DFT results

We ran GFN1-xTB (tight binding) on Ge₃C [P3m1] and found that its C44 is 34.13 GPa, its VRH Poisson's ratio is 0.351, its calculated Vickers hardness (empirical relation) is 4.742 GPa, its polycrystalline P-wave velocity is 5.155 km/s, its polycrystalline transverse sound velocity is 2.471 km/s and its θ_D from the mean sound velocity is 312.5 K.

We ran GGA-PBEsol on vacancy-ordered double perovskite caesium hafnium iodide and found that its mean atomic volume is 42.5 Å³ per atom. Measurements on Cs2HfI6 (Fm-3m) find a volume of 43.46 Å³/atom (diffraction).

We ran GGA-PBE on AuNiSnBi [P3m1] (remark: doubtful) and found that its avg. Fermi velocity v_F is 6.883 10⁵ m/s.

We ran revPBE on ZrC (zirconium monocarbide) [P6₃/mmc] (P63/mmc symmetry prior to optimization) and found that its mean density of states in a window of roughly ±0.2 eV centred on E_F is 0.169 states/eV per atom and its avg. Fermi velocity v_F is 6.059 10⁵ m/s.

We ran MACE-MPA-0 (machine-learned potential) on ordered Cd₀.₅Zn₀.₅Mn₂O₄ [F222] (remark: doubtful) and found that its incompressibility is 125 GPa.

When FeCo [P6̄m2] (constrained to the TiCo lattice) is calculated with r2SCAN meta-GGA, the mean density of states in a window of roughly ±0.2 eV centred on E_F is 0.785 states/eV per atom, the avg. Fermi velocity v_F is 3.443 10⁵ m/s, the DOS spin polarization near E_F is -66.37 % and the maximum site-projected spin moment is 3.028 μ_B. As measured, unstrained FeCo (Pm-3m) has an ordered moment of 2.9 μB (for Fe, ordered alloy, neutron diffraction and magnetometer).

When alpha-molybdenum diboride [P6/mmm] ([0001], [112̄0] shear strain component = +1.5%) is calculated with GGA-PBEsol (remark: doubtful: differences from other cells or methods may come from unequal k-meshes, smearings or other settings), the lowest optical-branch frequency at the BZ center (negative for an imaginary mode) is 293.8 cm^-1.

When HfPtSe₂Te₂ [P2/m] (at 1.5 GPa) is calculated with TPSS (remark: doubtful), the mean density of states in a window of roughly ±0.2 eV centred on E_F is 0.269 states/eV per atom.

When ordered W₀.₅Mo₀.₅O₃ [P4/nmm] is calculated with HSE06@PBE, the calculated smallest direct gap is 1.796 eV.

We ran GGA-PBEsol on alpha-zirconium monosilicide (ε_biax = +1.5% in the (001) plane) and found that its mean density of states in a window of roughly ±0.2 eV centred on E_F is 0.261 states/eV per atom, its E_strained − E_unstrained is 7.513 meV atom⁻¹ and its mean biaxial stress (tension positive) is 4.522 GPa.

When Sc6AlInN8 [P2/m] (+1% uniaxial strain along [010]) is calculated with GGA-PBE, the E_strained − E_unstrained is 1.149 meV atom⁻¹ and the uniaxial stress (+ tensile, − compressive) is 3.386 GPa.

When ordered InP₀.₇₅As₀.₂₅ [Amm2] (uniaxial strain ∥ [001]: -1%) is calculated with GGA-PBEsol, the cell length a is 4.211 Å, the unit-cell parameter b is 8.420 Å, the c-axis length is 11.73 Å, the ρ is 5.006 g/cm³, the mean NN distance is 2.554 Å and the shortest As nearest-neighbour distance is 2.600 Å.